A (110)-oriented surface of BiRa3N [No. 221] was studied in r2SCAN+rVV10, where its vacuum work function equals 1.69 eV.
Within r2SCAN+rVV10, α-anhydrous cadmium sulfate [No. 31] is found to have an EST(h⁺) of 0.82 eV and a separation between the STH level and the top of the valence band of 2.14 eV.
Within DFT (PBE), Pt3Ti [No. 59] is found to have a net magnetization of 0.00 μB per atom.
Within DFT (r2SCAN), Pt2YRa [No. 59] is found to have a ρ_calc of 10.64 g cm⁻³, a crystal binding energy relative to isolated atoms of 5.22 eV/atom and a N(EF) of 0.545 per eV per atom.
Within VASP (PBEsol with hybrid band edges), 20% WS2-alloyed MoS2:Nb (N_Nb = 10^20.05 cm⁻³, T_growth = 1100 °C, anion share = 0.9) is found to have a log10 hole carrier concentration (cm-3) of 18.99, an acceptor ionisation energy of 0.179 eV, a common logarithm of the solubility per cubic centimeter of 20.56 and a supersaturation of the dopant of -0.502 eV.
AgLi3Cl4 [No. 215] was studied in a fit to the RPA's screening (on r2SCAN's bands), where its screening wavenumber equals 1.25 Å⁻¹.
Measurements on Ca2SiO4 (β (larnite), P21/c) find a formation enthalpy of -2307 kJ/mol, or -3.416 eV/atom (298 K). Within DFT (r2SCAN), calcium orthosilicate [No. 70] is found to have an E_f of -3.31 eV/atom.
Within r2SCAN+rVV10, Li2PdCl6 [C2/m] is found to have a calculated band gap Eg of 1.61 eV.
crystalline ScRh (B2) at Rh-richness level 1 was studied in Quantum ESPRESSO (PBE, unrelaxed), where its {100} area fraction equals 1.18 %, its percentage of dominant facets equals 93.1 % and its mean work function equals 4.20 eV.
Within DFT (PBE), a (0001)-oriented surface of Re3W9Hf4Ce2 [No. 164] is found to have a vacuum work function of 2.63 eV.
Within r2SCAN+rVV10, a (201)-oriented surface of WBa2S4Cl2 [No. 5] is found to have a VBM depth below vacuum (semi-local functional) of 6.06 eV and an electron affinity (semilocal DFT) of 4.19 eV.
Within PBEsol against the same mixture, CaBeO2 [I-42d] (compare: mixture) is found to have a ΔE vs. competing-phase mixture (PBEsol) of 174 meV per atom.
Within band alignment (HSE06, as a correction to r2SCAN), a (001)-oriented surface of InScF6 [No. 13] (against: InP) is found to have a ΔEc relative to InP (HSE06) of -0.21 eV, a HSE06 VBO for holes coming from InP of 6.74 eV and a minimum band offset relative to InP (HSE06) of -0.21 eV.
Y3Ni2B2N3 [I4/mmm] was studied in DFT (r2SCAN), where its net magnetization equals 0.00 μB per atom.
Tb5Al4C6H2 [No. 160] was studied in DFT (r2SCAN), where its ρ_calc equals 6.83 g cm⁻³, its energy relative to the most stable decomposition products equals 69 meV per atom and its N(EF) equals 0.13 per eV per atom.
niobium dioxide bromide [No. 40] was studied in DFT (r2SCAN), where its net magnetization equals 0.00 μB per atom.
A (001)-oriented surface of Fe2PrSi2 [No. 139] was studied in DFT (r2SCAN), where its adsorption energy of the undissociated NH3 molecule with the r²SCAN meta-GGA equals -0.72 eV.
Within DFT (r2SCAN), Sr3SnS [Pnma] is found to have an E_f of -1.39 eV/atom.
Within DFT (r2SCAN), half-Heusler FeVSb is found to have a ρ_calc of 7.56 g cm⁻³, an energy relative to the most stable decomposition products of 58 meV per atom, a crystal binding energy relative to isolated atoms of 4.09 eV/atom and a N(EF) of 0.22 per eV per atom.
Within r2SCAN+rVV10, RbCaAs [P4/nmm] is found to have an E_f of -1.04 eV/atom.
Hg3CuTe4 [No. 121] was studied in DFT (PBE), where its mean atomic volume equals 33.4 Å³/atom.
Within HSE06 momentum matrix elements and transition energies, the Ba impurity in Al12Ga24N36 is found to have an electron radiative capture coefficient of 0.176 10⁻¹³ cm³/s.
Within DFT (r2SCAN), Al3Pt2 [No. 164] is found to have a net magnetization of 0.00 μB per atom.
Measurements on Ni2TbP2 (I4/mmm) find a volume of 14.01 Å³/atom (diffraction). Within DFT (r2SCAN), Ni2TbP2 [No. 139] is found to have a mean atomic volume of 13.9 Å³/atom.
Within VASP (PBEsol with hybrid band edges), CuBr with 10% CuI, doped with 10^17.9 cm⁻³ Li, grown at 250 °C with anion share 0.95 is found to have a log10 hole carrier concentration (cm-3) of 16.36, an acceptor ionisation energy of 0.229 eV, a log10 of the compensating charge concentration in cm⁻³ of 19.05 and a supersaturation of the dopant of -0.419 eV.
Y2CaCF4 [No. 160] was studied in DFT (r2SCAN), where its E_f equals -3.03 eV/atom.
Within DFT (r2SCAN), TaSrKO4 [No. 107] is found to have a ρ_calc of 6.00 g cm⁻³ and a crystal binding energy relative to isolated atoms of 6.12 eV/atom.
LiKO [No. 64] was studied in DFT (r2SCAN), where its E_f equals -1.57 eV/atom.
Within DFT (r2SCAN), a (10-11)-oriented surface of ScB6S4 [No. 148] is found to have an ionisation energy of 5.64 eV.
CsSbO2 [No. 15] was studied in DD-r2SCANH with spin-orbit coupling, where its calculated band gap Eg equals 4.61 eV.
Within DFT (r2SCAN), interstitial H in Pd6YSr [No. 123] is found to have a binding energy of an extra hydrogen atom to the host lattice of 0.56 eV, a V(host + one H atom) − V(host) of 2.8 Å³ and a M_tot(host cell + one H atom) − M_tot(host cell) of 0.00 μ_B.
Within DFT (r2SCAN), Si: the Si(001) surface with 2 O and 4 H added, and 2 Si removed, structure 1caa3c is found to have a relative energy (starting structure = 0) of -6.55 eV.